Simulation summary

Task: estimate the PW91 result for Nb.
Answer: volume per atom 18 Å^3/atom
Experiment gives it a volume of 18.07 Å³/atom (diffraction).

Task: estimate the GFN1-xTB (tight binding) result for 4H-Ge (+4.5% equibiaxial strain in (0001)).
Answer: volume per atom 26 Å^3/atom
Experiment gives unstrained Ge (Fd-3m) a volume of 22.64 Å³/atom (298 K, diffraction).

Task: estimate the DFT-PBEsol result for Mg2Zn5O7 (R3m) (-0.5% biaxial strain in the (10-10) plane).
Answer: volume per atom 12 Å^3/atom

Q: What does DFT-PBEsol give for lead tin titanium oxide (Pb2SnTiO6) (P4mm)?
A: The volume per atom is 13 Å^3/atom.

Q: What does DFT-PBEsol give for TiSn3S4Se4 (Cm) (-3% uniaxial deformation along [100])?
A: The volume per atom is 24 Å^3/atom.

Task: estimate the r2SCAN+D3(BJ) result for Ag.
Answer: volume per atom 17 Å^3/atom
In the lab, it shows a volume of 17.05 Å³/atom (293 K, diffraction).

Q: What does DFT-PBEsol give for SrHg2CO (P3m1)?
A: The volume per atom is 19 Å^3/atom.

Task: estimate the vdW-DF-cx result for Ge3Ga2Te6 (R3m) (-1% biaxial strain in the (0001) plane).
Answer: volume per atom 27 Å^3/atom

Q: What does PET-OMat-S (machine-learned potential) give for Mn3Ni3AsP2 (P-6)?
A: The volume per atom is 12 Å^3/atom.

Q: What does SCC-DFTB (tight binding) give for Si-XII (at 5 GPa)?
A: The volume per atom is 17 Å^3/atom.
Experiment gives Si (Fd-3m) at ambient pressure a volume of 20.02 Å³/atom (298 K, diffraction).

Task: estimate the DFT-PBE result for lithium niobium selenide (LiNbSe3) (C2/m).
Answer: volume per atom 23 Å^3/atom

Q: What does DFT-PBE give for the Ni-Cu-Hg compound NiCuHg2 (P4/mmm)?
A: The volume per atom is 16 Å^3/atom.

Q: What does MACE-MPA-0 (machine-learned potential) give for lanthanum cobalt zirconium oxide (La2CoZrO6) (P4/mmm)?
A: The volume per atom is 13 Å^3/atom.

Q: What does GFN1-xTB (tight binding) give for cobalt iridium silicide (Co3IrSi4) (R3)?
A: The volume per atom is 12 Å^3/atom.

Task: estimate the DFT-PBE result for ordered Mg0.5Zn0.5O (R-3m).
Answer: volume per atom 10 Å^3/atom

Task: estimate the PET-MAD-S 1.6 (machine-learned potential) result for gallium scandium nitride (GaSc2N3) (P3m1).
Answer: volume per atom 13 Å^3/atom

Task: estimate the DFT-PBEsol result for Sn2CSi5 (Cmm2).
Answer: volume per atom 20 Å^3/atom

Q: What does MACE-MPA-0 (machine-learned potential) give for LuAl3C3 (P63/mmc)?
A: The volume per atom is 12 Å^3/atom.

Task: estimate the DFT-PBEsol result for platinum silicide (Pt2Si3) (P63/mmc).
Answer: volume per atom 16 Å^3/atom

Q: What does DFT-PBE give for ordered Ta0.5Nb0.5P (Pmc21)?
A: The volume per atom is 16 Å^3/atom.

Task: estimate the DFT-PBE result for the Nb-Ru-Co-Al compound NbRuCoAl (P4mm) (+1% uniaxial deformation along [001]).
Answer: volume per atom 14 Å^3/atom

Q: What does DFT-PBE give for CoNiSi4 (I41/amd) (-1.6% uniaxial strain along [110])?
A: The volume per atom is 13 Å^3/atom.

Task: estimate the SevenNet-0 (machine-learned potential) result for Ge2OF5 (C2/m).
Answer: volume per atom 12 Å^3/atom

Q: What does PBE+D3(BJ) give for calcium nitride (Ca2N) (R-3m)?
A: The volume per atom is 23 Å^3/atom.
When it is measured, the volume is 24.02 Å³/atom (298 K, diffraction).